We ran r²SCAN on cubic sodium tantalate (Im3̄) and found that its computed bandgap energy is 3.15 eV. Experimentally, NaTaO3 (perovskite, Pnma) has a band gap of 4.0 eV (powder, diffuse reflectance).
We ran PBE on monoclinic NaMn₂F₇ (C2/c) and found that its total magnetic moment per atom is 0.80 μ_B/atom.
We ran r²SCAN on monoclinic SrRh₂As₂ (P2₁/c) and found that its E_f is -0.90 eV atom⁻¹.
We ran a learned potential on tetragonal NbBeH₇ (I4/mmm) and found that its energy of the lowest competing structure from a structure search relative to this crystal (both relaxed with an MLIP only) is -82 meV/atom.
We ran r²SCAN on cubic Ti₂MnCo (Fm3̄m) and found that its ρ is 6.75 g/cm^3, its crystal binding energy relative to isolated atoms is 4.60 eV atom⁻¹ and its density of states at the Fermi level is 0.28 per eV per atom.
When neodymium orthoferrite perovskite is calculated with HSE06 (remark: 4f levels left out), the computed smallest direct gap is 3.62 eV. In experiments on it, the optical gap is 2.06 eV (orthorhombic).
When anatase hafnium oxide is calculated with PBE, the ρ is 8.13 g/cm^3 and the crystal binding energy relative to isolated atoms is 7.68 eV atom⁻¹. Measurements on HfO2 (phase not stated) find a cohesive energy of 7.815 eV per atom (heats of formation). Measurements on HfO2 (tetragonal, P42/nmc) find a density of 10.01 g/cm³ (theoretical density).
We ran r²SCAN on Ta2Ni2Os (I4/mmm) and found that its shear modulus is 106 GPa and its Young modulus is 282 GPa.
We ran r²SCAN on C54 titanium digermanide (Fddd) and found that its ρ is 6.75 g/cm^3, its E_compound − E_competing phases is 49 meV/atom, its crystal binding energy relative to isolated atoms is 4.54 eV atom⁻¹ and its density of states at the Fermi level is 0.33 per eV per atom. Experiment gives it a density of 6.69 g/cm³ (TiSi2 type, X-ray).
We ran r²SCAN on rhombohedral HfSeS (R3̄m) and found that its total magnetic moment per atom is 0.00 μ_B/atom.
When tetragonal lithium dihydrogen phosphate (P4₂cm) is calculated with r2SCAN+D4, the volume per atom is 9.7 Å^3/atom. Experimentally, LiH2PO4 (Pna21) has a volume of 10.29 Å³/atom (diffraction).
We ran r2SCAN+rVV10 on rhombohedral Cs₃Au₃SbAs (R3̄m) and found that its computed bandgap energy is 1.47 eV.
When rhombohedral LiVF₆ (R3̄) is calculated with r2SCAN+U, the ρ is 2.97 g/cm^3.
When WRe2Rh2 (R-3m) (no spin) is calculated with r²SCAN, the bulk elastic modulus is 331 GPa.
When LaAsTe (Pnma) is calculated with HSE06, the computed smallest direct gap is 0.47 eV.
We ran r2SCAN fit to orders, Monte Carlo on rhombohedral silver chromium diselenide (R3m) (transition: Curie) and found that its Curie point from a fit to magnetic orderings is 180 K.
We ran r²SCAN on trigonal BaMg₂IrH₈ (P3̄m1) and found that its volume per atom is 11.2 Å^3/atom.
We ran G0W0 with the Bethe-Salpeter equation (from r2SCAN) on orthorhombic LiAlSeBr₂ (C222₁) and found that its computed optical gap E_opt from G_0W_0 plus the Bethe-Salpeter equation is 5.32 eV, its G0W0-BSE energy of the first direct exciton is 5.37 eV and its computed exciton binding energy included in the optical gap is 0.76 eV.
We ran PBE on monoclinic Na₂LuIO₆ (Pc) and found that its volume per atom is 13.2 Å^3/atom.
When GdZnGe (P63/mmc) is calculated with r²SCAN, the ρ is 7.94 g/cm^3, the E_compound − E_competing phases is -87 meV/atom, the crystal binding energy relative to isolated atoms is 3.87 eV atom⁻¹ and the density of states at the Fermi level is 0.19 per eV per atom.
We ran r2SCAN+U on PbNiO3 (R-3) and found that its E_f is -1.11 eV atom⁻¹.
We ran r²SCAN on orthorhombic VFeB₂ (Pmma) and found that its largest site-resolved magnetic moment is 2.02 μ_B, its net magnetization is 0.77 T, its abs((N_↑ − N_↓)/(N_↑ + N_↓)) at E_F is 5 % and its E(lowest non-FM order) − E(FM) is 18 meV per magnetic atom.
When cubic NaBa₂PuO₆ (Fm3̄m) is calculated with r²SCAN, the computed smallest direct gap is 2.23 eV.
We ran r²SCAN on monoclinic Ho₃Ag₂F₁₁ (Pm) (remark: 4f moments left out) and found that its total magnetic moment per atom is 0.00 μ_B/atom.